crystal  space group  case  functional  remark  work function [eV]  measured
TiTaC  R3m  (11-20) surface, 4.6 Å film  PBEsol  -  3.48  -
NiRuSi4  P4/mmm, no. 123  (101) facet, d_slab = 6.4 Å  r2SCAN  -  5.13  -
NbP  I41md, no. 109  (110) facet, d_slab = 8.2 Å  PBEsol  -  4.00  -
Mo2WSi6  C222, no. 21  (001) facet, d_slab = 13.2 Å  PBEsol  -  4.28  -
In2CuAu3  -  thin (110)-oriented layer, approximately 8 Å thick, with Al on the outermost In sites  LDA  doubtful  5.03  -
FeMnB2  -  thin (100)-oriented layer, approximately 7 Å thick, indexed in the ordered unit cell, with Ru on the outermost Fe sites  PBEsol  -  4.98  -
Mn  Fm-3m, no. 225  (110) facet, d_slab = 8.7 Å  WC  doubtful  4.43  Mn (I-43m): work function 3.76 eV (photoelectric)
FeB-type TiSi  Pnma, no. 62  (100) facet, d_slab = 13.1 Å  PBEsol  -  3.00  -
Al  -  (0001) film, about 7 Å thick, with In for the outermost Al  r2SCAN  doubtful  3.92  -
α-SnO  P4/nmm, no. 129  two-dimensional structure, 5-layer-thick film  LDA  doubtful  4.24  SnO (P4/nmm): work function 5.2 eV (film)
WMoSi4  Cmmm, no. 65  (010) facet, d_slab = 11.7 Å  optB86b-vdW  -  4.62  -
Au  Fm-3m  (111) surface, 4.7 Å film  r2SCAN+D3(BJ)  -  5.46  work function 5.31 eV (fcc, (111) face)